DFT results

Task: estimate the PBEsol result for a Nb_Ti center in ZrTiN2 (space group R-3m, no. 166) (1 of 7 replaced).
Answer: ΔE_sub 1.2 eV

Q: What does PBE+D3(BJ) give for As2Sb2SeTe5 (space group Pm)?
A: The unit cell dimension a is 7.110 angstrom, the unit cell dimension b is 4.111 angstrom, the lattice constant c is 9.934 angstrom, the ρ_calc is 6.529 g/cc, the average nearest-neighbor distance ⟨dNN⟩ is 2.846 angstrom and the lattice angle β of the conventional cell is 103.4 deg.

Task: estimate the PBE0@PBE result for hexagonal La2O2S (space group P-3m1).
Answer: theoretical Eg 5.2 eV

Task: estimate the GW (G0W0@PBE) result for Li2TaNbO6 (space group R3, no. 146).
Answer: theoretical Eg 6.0 eV

Task: estimate the PBEsol result for the (100) facet of Co2NiAl (space group I4/mmm, no. 139) (7.1 Å thick film).
Answer: net magnetization 0.8 μB/atom

Task: estimate the LDA result for the (110) surface of MgHgS2 (space group P4/mmm) (10.9 Å film) (remark: doubtful).
Answer: DOS near EF (about ±0.2 eV) 0.185 states/eV per atom

Task: estimate the PET-OMat-S (machine-learned potential) result for the (101) facet of CaCo2Ge2 (space group I4/mmm, no. 139) (11.1 Å thick film).
Answer: surface energy γ 1.3 J m-2

Task: estimate the PBE result for the (10-10) facet of SnGe (space group P63/mmc, no. 194) (10.7 Å thick film).
Answer: average nearest-neighbor distance ⟨dNN⟩ 2.878 angstrom, distance between the top and bottom atomic planes of the slab 9.422 angstrom and shortest interatomic distance 2.857 angstrom

Q: What does LDA give for the (11-20) surface of Cd2HgSeTe2 (space group P3m1) (9.0 Å film)?
A: The theoretical Eg is 1.0 eV.

As measured, bulk Ni3Sn4 (C2/m) has a band gap of 0 eV (metallic, no gap).
Q: What does r2SCAN give for the (110) surface of Ni3Sn4 (space group C2/m) (3.8 Å film)?
A: The theoretical Eg is 0.0 eV.

Task: estimate the PBE result for a neutral V_Ir center in IrCo2 (space group Immm, no. 71) (Co-rich chemical potentials, 24 atoms per supercell, biaxial ε∥ = +4.5% in (010)).
Answer: formation enthalpy 2.2 eV

Measurements on PtGe (Pnma) find a = 5.75, b = 3.72, c = 6.11 Å (powder, X-ray diffraction, on the paper's own axes).
Task: estimate the LDA result for MnP-type platinum monogermanide (space group Pnma, no. 62).
Answer: unit cell dimension a 5.699 angstrom, unit cell dimension b 3.670 angstrom, lattice constant c 6.049 angstrom, ρ_calc 14.05 g/cc, average nearest-neighbor distance ⟨dNN⟩ 2.467 angstrom and shortest interatomic distance 2.467 angstrom

Measurements on Ta2Si (I4/mcm) find a = 6.157, c = 5.039 Å (Al2Cu type, tetragonal) and a density of 13.54 g/cm³ (tetragonal, X-ray density).
Task: estimate the PBEsol result for ditantalum silicide (Ta2Si) (space group I4/mcm, no. 140).
Answer: unit cell dimension a 6.144 angstrom, lattice constant c 5.044 angstrom, ρ_calc 13.61 g/cc, average nearest-neighbor distance ⟨dNN⟩ 2.589 angstrom and shortest interatomic distance 2.522 angstrom

Task: estimate the BLYP result for the (100) facet of lanthanum ditelluride (LaTe2) (space group Pma2, no. 28) (11.3 Å thick film).
Answer: theoretical Eg 0.0 eV

Task: estimate the LDA result for MgZnSSe (space group P3m1, no. 156).
Answer: theoretical minimum direct band gap 1.522 eV

Task: estimate the PBE+D4 result for a neutral V_Ba center in NaCl-type barium oxide (32-atom supercell, Ba-rich conditions) (remark: doubtful: it includes the strain energy of another functional's geometry).
Answer: formation enthalpy 6.4 eV

Task: estimate the PBE result for the (10-11) facet of D019 Mg3Cd (14.9 Å thick film).
Answer: average nearest-neighbor distance ⟨dNN⟩ 3.078 angstrom, distance between the top and bottom atomic planes of the slab 14.51 angstrom and shortest interatomic distance 3.012 angstrom

Task: estimate the revPBE result for a Ni_Li center in LiSrTiH6 (space group F-43m, no. 216) (1 of 4 replaced) (remark: doubtful).
Answer: total spin magnetic moment of the cell 7 Bohr magnetons and largest local magnetic moment (spin contribution) 1.130 Bohr magnetons

Task: estimate the PBEsol result for TaNbP2 (space group Cm).
Answer: DOS near EF (about ±0.4 eV) 0.211 states/eV per atom

Q: What does PBE give for a S_P center in InAlPAs (space group P3m1, no. 156) (1 of 9 replaced)?
A: The ΔE_sub is 0.4 eV.

Q: What does LDA give for the (11-20) facet of CoNiSi4 (space group R-3m, no. 166) (3.8 Å thick film) (remark: doubtful)?
A: The DOS near EF (about ±0.2 eV) is 0.501 states/eV per atom.

Q: What does r2SCAN give for the (110) surface of RuIrGeSi (space group P4mm) (4.1 Å film)?
A: The DOS near EF (about ±0.2 eV) is 0.851 states/eV per atom.

When bulk GeO2 (rutile, P42/mnm) is measured, the band gap is 4.68 eV.
Q: What does HSE06@PBE give for the (100) facet of rutile germania (4.4 Å thick film)?
A: The theoretical Eg is 4.2 eV.

Task: estimate the LDA result for Cd3HgSeTe3 (space group R3m, no. 160) (remark: doubtful: the gap is so narrow that the bands may be crossed or inverted).
Answer: theoretical Eg 0.1 eV